| Crystal | Space group | Case | Theory | Remark | Result | experimental value |
|---|---|---|---|---|---|---|
| Ba2LaRuO6 | C2/m | - | LDA | doubtful: it includes the strain energy of another functional's geometry | formation energy from the elements -2.76 eV atom⁻¹ | - |
| AlO<sub>4</sub>Ta | R-3m, #166 | - | PBE | - | calculated density 7.755 g/cm3; mean NN distance 2.064 Å; unit-cell edge length a 3.514 Å; unit-cell edge length c 16.34 Å; Al-site bond length averaged over the 8 nearest neighbours 2.134 Å | AlO4Ta (alumotantite, Pbcn): density 7.47 g/cm³ |
| Ge<sub>11</sub>Si<sub>4</sub>Sn | Pm, #6 | - | HSE06 | - | calculated lowest direct band-gap energy E<sub>dir</sub> 0.664 eV | - |
| HfNi<sub>2</sub>PtSi<sub>4</sub> | Pm, #6 | - | SevenNet-l3i5 (machine-learned potential) | doubtful: it relaxed to a cell whose proportions differ from the given one's by over 8% | lowest q = 0 optical phonon frequency ν<sub>opt</sub> (minus sign if imaginary) 48.77 cm^-1 | - |
| ZrO2 | P42/nmc | -1.5% biaxial strain in the (001) plane | PBE | - | ΔE vs. the undeformed cell 9.154 meV atom⁻¹; ⟨σ<sub>∥</sub>⟩ (tension positive) -8.249 GPa | - |
| Mn<sub>2</sub>STe | P3m1, #156 | - | SCAN | - | calculated energy gap 0.15 eV | - |
| Ti3VCN3 | Amm2 | - | PBEsol | doubtful: it includes the strain energy of another functional's geometry | formation energy from the elements -1.51 eV atom⁻¹ | - |
| Cd<sub>4</sub>SSe<sub>2</sub>Te | P3m1, #156 | -1.5% equibiaxial strain in (0001) | Stillinger-Weber (force field) | - | ΔE vs. the undeformed cell 4.157 meV atom⁻¹; ⟨σ<sub>∥</sub>⟩ (tension positive) -1.600 GPa | - |
| BeHg<sub>3</sub>S<sub>7</sub>Zn<sub>3</sub> | R3m, #160 | constrained to the BeCd<sub>3</sub>Hg<sub>3</sub>S<sub>7</sub> lattice | LDA | - | mean NN distance 2.387 Å; Zn-site bond length averaged over the 4 nearest neighbours 2.414 Å | - |
| InVO4 | I41/a | -1.5% uniaxial strain along [110] | PBEsol | - | unit-cell edge length c 10.93 Å; calculated density 5.836 g/cm3; mean NN distance 1.812 Å; smallest first-neighbour distance of vanadium 1.724 Å; longest V–neighbour distance in the first coordination sphere 1.741 Å; ⟨ε<sub>⊥</sub>⟩ 0.643 % | unstrained InVO4 (phase not stated): density 4.61 g/cm³ (crystalline phase) |
| GaNbO<sub>6</sub>Pb<sub>2</sub> | Amm2, #38 | - | LDA | - | formation energy from the elements -2.22 eV atom⁻¹ | - |
| zincblende CdTe | - | +1% [111] uniaxial strain, lateral dimensions fixed | PBE | - | lowest q = 0 optical phonon frequency ν<sub>opt</sub> (minus sign if imaginary) 127.0 cm^-1 | - |
| C<sub>2</sub>HfSi | P6<sub>3</sub>mc, #186 | - | r2SCAN | - | electron effective mass m* 0.53 m_0 | - |
| F<sub>9</sub>Fe<sub>2</sub>V | P-3m1, #164 | - | PBE+U | - | maximum site-projected spin moment 4.430 Bohr magnetons | - |
| InAlPAs | Pmm2 | +0.75% biaxial strain in the (001) plane | MACE-MPA-0 (machine-learned potential) | - | average volume per atom 24.9 A^3/atom | - |
| HfSiO4 | P-6m2 | +2% biaxial strain in the (10-10) plane | r2SCAN | - | unit-cell edge length c 9.599 Å; calculated density 3.224 g/cm3; mean NN distance 1.700 Å; smallest first-neighbour distance of oxygen 1.618 Å; longest O–neighbour distance in the first coordination sphere 1.958 Å; strain along the (10-10) plane normal -2.608 % | unstrained HfSiO4 (hafnon, I41/amd): density 6.976 g/cm³ (X-ray) |
| tetragonal AgGaS<sub>2</sub> | - | -2% equibiaxial strain in (001) | PBE | - | calculated energy gap 0.94 eV | unstrained AgGaS2 (chalcopyrite, I-42d): band gap 2.73 eV (300 K) |
| Cd<sub>3</sub>Mg<sub>3</sub>S<sub>4</sub>Se<sub>2</sub> | P3m1, #156 | - | PET-OMAD-S (machine-learned potential) | - | average volume per atom 24.8 A^3/atom | - |
| defect chalcopyrite Al<sub>2</sub>CdTe<sub>4</sub> | - | - | HSE06 | - | calculated energy gap 2.40 eV | - |
| 21R-CSi | R3m, #160 | +1% [0001] uniaxial strain, lateral dimensions fixed | MACE-MPA-0 (machine-learned potential) | - | ΔE vs. the undeformed cell 1.726 meV atom⁻¹; σ<sub>uniaxial</sub> (tensile > 0) 5.196 GPa | - |
| GaInP<sub>2</sub> | P3m1, #156 | constrained to the InGaAs<sub>2</sub> lattice | SCAN | doubtful: the gap is so narrow that the bands may be crossed or inverted | calculated lowest direct band-gap energy E<sub>dir</sub> 0.134 eV | unstrained Ga0.5In0.5P (alloy, F-43m): band gap 1.98 eV |
| BiSSbTe<sub>2</sub> | - | nanosheet, in-plane ε<sub>xx</sub> = ε<sub>yy</sub> = +1% | HSE06 | doubtful: the step to a band edge, which was taken from another method's bands, may not hold here | calculated energy gap 1.13 eV | - |
| YScInN3 | I4mm | +1% biaxial strain in the (100) plane | r2SCAN | - | directionally averaged hole effective mass (harmonic mean) 0.404 m_0; ΔE vs. the undeformed cell 3.070 meV atom⁻¹; ⟨σ<sub>∥</sub>⟩ (tension positive) 3.723 GPa | - |
| BrCrS | - | nanosheet, in-plane uniaxial ε = +1.2%, ⊥ shortest lattice translation | HSE06 | - | electron affinity 5.40 eV | - |
| Co13Ga6Al7 | R-3 | - | PBE | - | formation energy from the elements -0.31 eV atom⁻¹ | - |
| Ge<sub>2</sub>NiSi<sub>2</sub>Ti | C2, #5 | external pressure of 10 GPa | r2SCAN | - | DOS within ~0.2 eV of E<sub>F</sub> 0.522 states/eV per atom | - |
| cubic perovskite O<sub>3</sub>PbTi | - | relaxed from Pm-3m | PBEsol | - | average volume per atom 12.1 A^3/atom | O3PbTi (P4mm): volume 12.66 Å³/atom (90 K, diffraction) |
| GaNaO<sub>6</sub>Si<sub>2</sub> | C2/c, #15 | +0.75% [010] uniaxial strain | PBE | - | ΔE vs. the undeformed cell 0.226 meV atom⁻¹; σ<sub>uniaxial</sub> (tensile > 0) 1.108 GPa | - |
| wurtzite OZn | - | - | PBE+D3(BJ) | - | average volume per atom 12.2 A^3/atom | volume 11.80 Å³/atom (diffraction) |
| C<sub>3</sub>Hf<sub>2</sub>NTi<sub>2</sub> | R-3m, #166 | -3% [0001] uniaxial strain | PBE | - | ⟨ε<sub>⊥</sub>⟩ 0.632 % | - |
| Ga<sub>3</sub>InSe<sub>3</sub>Te | P3m1, #156 | - | PET-OMAD-S+D3(BJ) (machine-learned potential) | without LO-TO splitting | highest optical phonon frequency at Γ 293 cm^-1 | - |
| AsGaIn<sub>2</sub>Sb<sub>2</sub> | Imm2, #44 | +0.75% [010] uniaxial strain | PBE | - | unit-cell edge length a 4.482 Å; unit-cell parameter b 13.60 Å; unit-cell edge length c 6.308 Å; calculated density 5.338 g/cm3; mean NN distance 2.661 Å; smallest first-neighbour distance of antimony 2.694 Å | - |